Simulation summary

1. ZnPbTi₄N₂ (#187), ε_biax = +1.6% in the (0001) plane: CHGNet 0.3.0 (machine-learned potential) volume 14.6 A^3/atom
2. TiZrCN (P4/mmm): LDA volume 10.7 A^3/atom
3. CoAuAl (#216): r2SCAN (remark: not the ground state) volume 17.3 A^3/atom
4. SnTe (#194): PBEsol volume 31.5 A^3/atom [lab value: SnTe (Fm-3m): volume 31.11 Å³/atom (diffraction)]
5. TaTiAlMo₅ (#107): r2SCAN+SOC volume 15.8 A^3/atom
6. Hf₃NbO₈ (#115): PBEsol volume 10.7 A^3/atom
7. Ga4BAs4Sb (R3m): PET-MAD-S 1.6 (machine-learned potential) volume 22.0 A^3/atom
8. Cu₂FeAlO₄ (#149): PBEsol (remark: doubtful: the cell isn't fully relaxed) volume 10.2 A^3/atom
9. TaCo₃ (#194): SevenNet-0 (machine-learned potential) volume 12.0 A^3/atom [lab value: TaCo3 (Pm-3m): volume 12.36 Å³/atom (diffraction)]
10. WPtNi₂Al₄ (#160), uniaxial strain ∥ [112̄0]: +1.5%: EAM (force field) volume 15.0 A^3/atom
11. TaPt₂S₃Se₃ (#8), ε_biax = +2.4% in the (100) plane: r2SCAN+D3(BJ) volume 21.0 A^3/atom
12. CdZn₃SnO₆ (#160): r2SCAN volume 12.7 A^3/atom
13. α-oxygen (O), at 4.5 GPa: HSE06+D3 volume 13.3 A^3/atom
14. Ca3Y (Cmmm), at 4 GPa: PET-MAD-S 1.6 (machine-learned potential) volume 34.0 A^3/atom
15. MgCd5Se6 (P-62m): HSE06 volume 27.2 A^3/atom
16. Al2Au2Sn (P3m1): PBEsol volume 20.6 A^3/atom